DFT results

Task: estimate the rSCAN result for indium gallium selenide (InGaSe₂) (space group P4/mmm, #123).
Answer: mean density of states in a window of roughly ±0.4 eV centred on EF 0.372 states/eV per atom

Q: What does PBE give for an indium phosphide(110) slab (22.9 Å slab)?
A: The E_vac − E_CBM is 4.21 eV.
Experimentally, it has an electron affinity of 4.4 eV ((110) face, derived from the photoelectric threshold).

Task: estimate the PBEsol result for boron at the silicon position (B_Si) (site 2 of 2) in SnGe₅Si₂ (space group P3m1, #156) (1 out of 8).
Answer: energy of substitution 0.97 eV

Q: What does PBE0@PBE give for the (010) surface of Mg2ZnO3 (space group Immm) (4.3 Å film)?
A: The calculated smallest direct gap is 4.659 eV.

Q: What does PBE give for a lithium arsenide(110) slab (space group Fm3̄m, #225) (19.5 Å slab)?
A: The surface energy is 0.65 J m-2.

Q: What does PBE give for Al₄SbAs₃ (space group P4̄3m, #215)?
A: The heat of formation is -0.38 eV atom⁻¹.

Task: estimate the PET-OMAD-S (machine-learned potential) result for a neutral barium vacancy (V_Ba) in Ba-Al compound BaAl₂ (space group Fd3̄m, #227) (24-atom supercell, Al-rich conditions).
Answer: E_f 1.35 eV

Task: estimate the PBE0@PBE result for a neutral Ge-on-S antisite in GeSSe (space group C2) (36-atom cell).
Answer: calculated maximum bandgap in the neighbourhood of the Fermi energy 2.603 eV and calculated highest occupied to lowest unoccupied eigenvalue gap 2.603 eV

Q: What does SevenNet-l3i5+D3(BJ) (machine-learned potential) give for Sb₆SSe₂Te₆ (space group Cm, #8) (remark: without LO-TO splitting)?
A: The top zone-centre optical mode is 201 cm⁻¹.

Task: estimate the r2SCAN result for tin at the indium position (Sn_In) (site 1 of 2) in ZIS (space group I4̄, #82) (x_Sn = 25%).
Answer: unit cell dimension a 5.562 Å, c lattice constant 11.21 Å, average nearest-neighbor distance at the 4-coordinate dopant site 2.583 Å and per-atom volume change ΔV/V0 2.503 %

Q: What does WC give for a rock-salt zirconium nitride(110) slab (space group Fm3̄m, #225) (4.8 Å slab)?
A: The work function is 3.10 eV.
In the lab, ZrN (Fm-3m) shows a work function of 3.9 eV.

Task: estimate the PBE result for Mo substituting for Ti in HfTi2N3 (space group P-3m1) (12.5% Mo).
Answer: mean density of states in a window of roughly ±0.4 eV centred on EF 0.382 states/eV per atom